A neutral Tl-site vacancy in NaTlS3 in Cm, no. 8 (supercell of 30 atoms) was studied in HSE, where its calculated widest gap near the Fermi level equals 1.824 eV and its calculated gap between filled and empty levels equals 0.000 eV.
Within HSE, Ag on the Zn site in ZnReF6 in R-3, no. 148 (1 in every 4 substituted) is found to have a calculated widest gap near the Fermi level of 2.765 eV, a calculated gap between filled and empty levels of 0.000 eV, a net spin moment of the cell of 11 μB and a largest spin moment on one atom of 1.823 μB.
Within r²SCAN, Na on the Mg site (site 2 of 2) in MgBiO3 in R3, no. 146 (1 in every 8 substituted) is found to have a calculated widest gap near the Fermi level of 0.642 eV and a calculated gap between filled and empty levels of 0.390 eV.
GeBi4Te7 in P-3m1, no. 164 was studied in HISS, where its calculated widest gap near the Fermi level equals 0.900 eV and its calculated gap between filled and empty levels equals 0.900 eV. In the lab, it shows a band gap of 0.21 eV (powder, temperature dependence of resistivity in the intrinsic region).